K2B4O7 [P-1]; r2SCAN meta-GGA; lattice constant a 6.495 Å; lattice constant b 9.594 Å; lattice constant c 10.392 Å
K2Sn2S5 [No. 15]; r2SCAN meta-GGA; lattice constant a 11.127 Å; lattice constant b 7.825 Å; lattice constant c 11.686 Å; cell angle β 108.28 degrees
K3Ta2AsSe11 [No. 9]; PBE+D3; lattice constant a 14.828 Å; lattice constant b 12.768 Å; lattice constant c 9.812 Å; cell angle β 100.16 degrees
PrB6 [Pm-3m]; vdW-DF-cx; lattice constant a 4.137 Å [measured: a = 4.129 Å (CaB6 type)]
hcp Re; revTPSS; lattice constant a 2.747 Å; lattice constant c 4.438 Å [measured: a = 2.76 Å (hexagonal)]
skutterudite CoAs3 [Im-3]; rVV10; lattice constant a 8.367 Å [measured: a = 8.204 Å]
D024 HfPd3 [P63/mmc]; DFT-LDA; lattice constant a 5.537 Å; lattice constant c 9.083 Å [measured: a = 5.593, c = 9.193 Å (D0_24)]
EuF3 [Pnma]; PBE0; lattice constant a 6.634 Å; lattice constant b 7.029 Å; lattice constant c 4.402 Å [measured: a = 6.623, b = 7.018, c = 4.396 Å (293 K, X-ray diffraction, on the paper's own axes)]
Cr2N [P-31m]; DFT-LDA; lattice constant a 4.685 Å; lattice constant c 4.319 Å [measured: a = 4.759 Å (hexagonal)]
IrGe [Pnma]; BLYP; lattice constant a 5.649 Å; lattice constant b 3.770 Å; lattice constant c 6.471 Å [measured: a = 5.611, b = 3.49, c = 6.281 Å (diffraction, on the paper's own axes)]
B1 KI; revTPSS; lattice constant a 7.163 Å [measured: a = 7.05 Å (298 K)]
BaMn2P2 [No. 139]; optB88-vdW; lattice constant a 3.941 Å; lattice constant c 12.818 Å [measured: a = 4.038, c = 13.065 Å (ThCr2Si2-type tetragonal, 300 K, powder XRD)]
monticellite (CaMgSiO4) [No. 62]; vdW-DF-cx; lattice constant a 11.080 Å; lattice constant b 6.376 Å; lattice constant c 4.835 Å [measured: a = 11.105, b = 6.381, c = 4.821 Å (diffraction, on the paper's own axes)]
CsGdZnTe3 [Cmcm]; AM05; lattice constant a 4.397 Å; lattice constant b 17.182 Å; lattice constant c 11.653 Å [measured: a = 4.416, b = 16.715, c = 11.699 Å (153 K, diffraction, on the paper's own axes)]
B1 RbCl; rVV10; lattice constant a 6.549 Å [measured: a = 6.59 Å (293 K)]
chalcopyrite CuInS2 [I-42d]; r2SCAN meta-GGA; lattice constant a 5.526 Å; lattice constant c 11.133 Å [measured: a = 5.523, c = 11.12 Å]
InAlP2 [I-42d]; HSE06+D3; lattice constant a 5.621 Å; lattice constant c 11.191 Å
BaIrO3 [Pm-3m]; MS2; lattice constant a 4.018 Å [measured: a = 4.101 Å (diffraction)]
Mo2BC [No. 63]; MS2; lattice constant a 3.088 Å; lattice constant b 17.406 Å; lattice constant c 3.051 Å
ErAu2 [No. 139]; r2SCAN meta-GGA; lattice constant a 3.686 Å; lattice constant c 8.933 Å [measured: a = 3.665, c = 8.932 Å (CaC2 type)]
atokite (Pd3Sn); r2SCAN0; lattice constant a 3.978 Å [measured: a = 3.976 Å (single crystal, powder X-ray diffraction)]
PbFeO(BO3) [No. 62]; rev-vdW-DF2; lattice constant a 6.592 Å; lattice constant b 5.936 Å; lattice constant c 8.792 Å [measured: a = 6.984, b = 5.974, c = 8.345 Å (diffraction, on the paper's own axes)]
cubic KTaO3; r2SCANh; lattice constant a 3.981 Å [measured: a = 3.99 Å (cubic perovskite)]
Ba(N3)2 [No. 11]; DFT-LDA; lattice constant a 5.348 Å; lattice constant b 4.243 Å; lattice constant c 9.349 Å; cell angle β 99.42 degrees [measured: a = 5.448, b = 4.399, c = 9.613 Å (single crystal, single-crystal X-ray diffraction, on the paper's own axes)]